Simulation summary

According to revTPSS, ReB2-type MnB2 has an E_form of -0.4 eV/atom. In the lab, MnB2 (hexagonal, P6/mmm) shows a formation enthalpy of -94.1 kJ/mol, or -0.325 eV/atom (298.15 K).
At the HSE06+D3 level, Ge6Sb3As (space group Pm, No. 6) shows an E_form of 0.1 eV/atom.
At the r2SCAN level, BeMn3CrDy4B15 (space group Pm, No. 6) shows an E_form of -0.6 eV/atom.
At the vdW-DF3-opt2 level, Li2Na4GeSbS2 (space group I4/mmm, No. 139) shows an E_form of -0.8 eV/atom.
At the r2SCAN level, Sc2C3N6 (space group R-3c, No. 167) shows an E_form of -0.9 eV/atom.
At the r2SCAN level, Cs4Hg3Zn3Ge2Se12 (space group C2) shows an E_form of -0.8 eV/atom.
At the r2SCAN level, ScZrAl6 (space group Fm-3m) shows an E_form of -0.5 eV/atom.
According to HSE06, BeZnO2 (space group I-42d, No. 122) has an E_form of -2.1 eV/atom.
According to r2SCAN, Pd6ZrSc (space group P4/mmm, No. 123) has an E_form of -0.9 eV/atom.
According to r2SCAN, AlCuSi2As4 (space group Pc, No. 7) has an E_form of -0.2 eV/atom.
According to r2SCAN+U, VMgO3 (space group P-1, No. 2) has an E_form of -2.7 eV/atom.
At the r2SCAN+rVV10 level, BaCuSbF (space group P4/nmm) shows an E_form of -1.9 eV/atom.
According to r2SCAN, RuS2 (space group Pbca, No. 61) has an E_form of -0.7 eV/atom. When RuS2 (Pa-3) is measured, the formation enthalpy is -206 kJ/mol.
At the r2SCAN level, ZrPb6O8 (space group P2_1/c, No. 14) shows an E_form of -1.7 eV/atom.
According to r2SCAN, ScAs (space group P-6m2, No. 187) has an E_form of -1.3 eV/atom. As measured, ScAs (NaCl structure, Fm-3m) has a formation enthalpy of -1.41 eV/atom.
At the rev-vdW-DF2 level, ZnAs2Cl2 (space group P2/m, No. 10) shows an E_form of -0.7 eV/atom.